Within OFR2, SSe<sub>3</sub>Sn<sub>4</sub> (R-3m) (-3.6% [1-100] uniaxial strain) is found to have a volume of 25 Å3/atom. Hg<sub>3</sub>Te<sub>4</sub>Zn (Pm) (-2.4% [100] uniaxial strain) was studied in r²SCAN (remark: without LO-TO splitting), where its top zone-centre optical mode equals 174 cm⁻¹. Ag<sub>2</sub>CCs<sub>2</sub>Si<sub>3</sub> (Pmm2) was studied in r²SCAN (remark: doubtful: the cell and its end members may not have kept one structure), where its ΔH<sub>mix</sub> relative to CsAgC<sub>2</sub> (P42/mmc) and CsAgSi<sub>2</sub> (P42/mmc) equals 150.7 meV atom⁻¹. Within PBEsol, CuHfZr<sub>2</sub> (P4/mmm) is found to have a DOS near E<sub>F</sub> (about ±0.2 eV) of 0.794 states/eV per atom, a Fermi-surface average of v<sub>F</sub> of 2.915 10⁵ m/s, an isotropic shear modulus μ (Hill approximation) of 49.02 GPa, a Young's modulus (Voigt–Reuss–Hill average) of 128.9 GPa, an elastic stiffness coefficient c<sub>11</sub> of 186.7 GPa and an elastic stiffness coefficient c<sub>12</sub> of 63.81 GPa. Within PET-MAD-S 1.6+D3(BJ) (machine-learned potential), AgAuBr2Cl2 (P-1) (-1.5% biaxial strain in the (001) plane) is found to have a volume of 26 Å3/atom. Within optB88-vdW, Ta2PtPd (Cmmm) (+1% biaxial strain in the (001) plane) (remark: doubtful) is found to have a strain energy of 4.361 meV atom⁻¹. Within LDA, SbTaTi<sub>2</sub> (P4/mmm) (remark: without LO-TO splitting) is found to have a top zone-centre optical mode of 261 cm⁻¹. Within r²SCAN, CuPt<sub>3</sub> (P6<sub>3</sub>/mmc) is found to have a length of lattice vector a of 5.423 Å, a cell length c of 4.549 Å, a mass density of 18.60 g cm⁻³ and a mean nearest-neighbour (NN) spacing of 2.699 Å. Within PBEsol, La<sub>2</sub>O<sub>6</sub>SnSr (R-3) (-4.5% [11-20] uniaxial strain, lateral dimensions fixed) is found to have a strain energy of 20.82 meV atom⁻¹ and a uniaxial stress σ (positive in tension) of -9.770 GPa. Within PBEsol, BaBiBrCa (R-3m) is found to have a formation energy from the elements of -1.5 eV/atom. wurtzite InSb (+1.5% [0001] uniaxial strain) was studied in LDA, where its calculated energy band gap equals 0.0 eV. In experiments on unstrained InSb (sphalerite, F-43m), the band gap is 0.17 eV (300 K, direct). Within PBEsol, AlGaNP (P3m1) (-0.75% [11-20] uniaxial strain) is found to have a strain energy of 0.295 meV atom⁻¹ and a uniaxial stress σ (positive in tension) of -0.884 GPa. famatinite-type As<sub>4</sub>GaIn<sub>3</sub> was studied in r²SCAN, where its volume equals 27 Å3/atom. Within SevenNet-l3i5 (machine-learned potential), AgHg<sub>2</sub>ScSe<sub>4</sub> (I-42m) is found to have an isotropic shear modulus μ (Hill approximation) of 9.74 GPa, a Young's modulus (Voigt–Reuss–Hill average) of 27.02 GPa, an elastic stiffness coefficient c<sub>11</sub> of 48.46 GPa, an elastic stiffness coefficient c<sub>12</sub> of 36.76 GPa, an elastic stiffness coefficient c<sub>13</sub> of 35.82 GPa and an elastic stiffness coefficient c<sub>33</sub> of 46.00 GPa. Within mBEEF, NaCaP (F-43m) (remark: doubtful) is found to have a harmonic average of the effective mass of holes over crystal directions of 3.495 m_0. Cu3AsSe4 (P-43m) (at 1 GPa) was studied in r²SCAN, where its calculated energy band gap equals 0.0 eV. In experiments on Cu3AsSe4 (I-42m) at ambient pressure, the band gap is 0.88 eV (298 K). Within r²SCAN, CoRh<sub>5</sub> (P4/mmm) (at a pressure of 6 GPa) (remark: doubtful: a reported test of magnetic order or of stability may not show what is said of it) is found to have a maximum atom-resolved spin moment of 2.153 μ_B. Within HSE06, LaYCu2Ga2 (P-3m1) is found to have a formation energy from the elements of -0.5 eV/atom. Within PBEsol, MoRuW (P4/nmm) (remark: without LO-TO splitting) is found to have a top zone-centre optical mode of 264 cm⁻¹. Ti3NbC2N2 (P4mm) was studied in RPA@r2SCAN, where its formation energy from the elements equals -1.3 eV/atom. FeIrRh<sub>3</sub> (Cm) was studied in PBEsol (remark: not the ground state), where its DOS near E<sub>F</sub> (about ±0.4 eV) equals 1.182 states/eV per atom, its spin polarization P close to the Fermi level equals 3.97 %, its isotropic shear modulus μ (Hill approximation) equals 154.8 GPa, its Young's modulus (Voigt–Reuss–Hill average) equals 390.7 GPa, its highest Gamma-point phonon wavenumber of the calculated cell equals 233.5 cm⁻¹ and its maximum atom-resolved spin moment equals 2.649 μ_B. CuF<sub>6</sub>PdRb<sub>2</sub> (Fm-3m) was studied in BLYP, where its total magnetic moment per atom equals 0.0 μ_B/atom. Within r²SCAN, h-MgO (P6<sub>3</sub>/mmc) (at a pressure of 4 GPa) is found to have a volume of 11 Å3/atom. Measurements on MgO (Fm-3m) at ambient pressure find a volume of 9.34 Å³/atom (diffraction). tetragonal LaO<sub>4</sub>V was studied in HSE06, where its volume equals 15 Å3/atom. Measurements on LaO4V (P21/c) find a volume of 13.90 Å³/atom (293 K, diffraction). L12 Ni3Fe (Pm-3m) (-2% uniaxial strain along [110]) was studied in PBEsol+SOC, where its calculated energy band gap equals 0.0 eV. Within r²SCAN, W2NbRu2Cu (P4mm) (remark: doubtful) is found to have a Drude plasma energy ħω_p along the c axis of 4.427 eV and a ρλ along the c-axis of 16.16 10⁻¹⁶ Ω m². Within PBEsol, F<sub>6</sub>PbSr (R-3) (sheared by +6.75% between the [1-100] and [11-20] axes) (remark: doubtful: two programs disagree under PBEsol) is found to have a shear component of the stress tensor of 0.677 GPa. Within PET-OMAD-S (machine-learned potential), Ge<sub>2</sub>HfTaV<sub>2</sub> (P4mm) is found to have a minimum optical phonon frequency ω<sub>min</sub> at the Γ point (imaginary modes negative) of 86.27 cm⁻¹. Within PET-OMat-S (machine-learned potential), Cd<sub>5</sub>HgS<sub>2</sub>Te<sub>4</sub> (P3m1) is found to have a volume of 33 Å3/atom. Mg<sub>4</sub>Sr (I4/m) was studied in TM, where its calculated energy band gap equals 0.0 eV. AcBiRb<sub>2</sub>S<sub>4</sub> (P2/m) was studied in MACE-MPA-0 (machine-learned potential), where its volume equals 31 Å3/atom. MnFe2Pt (I4/mmm) (on the lattice of MnFe2Ni) was studied in MACE-MPA-0 (machine-learned potential), where its minimum optical phonon frequency ω<sub>min</sub> at the Γ point (imaginary modes negative) equals 182.0 cm⁻¹.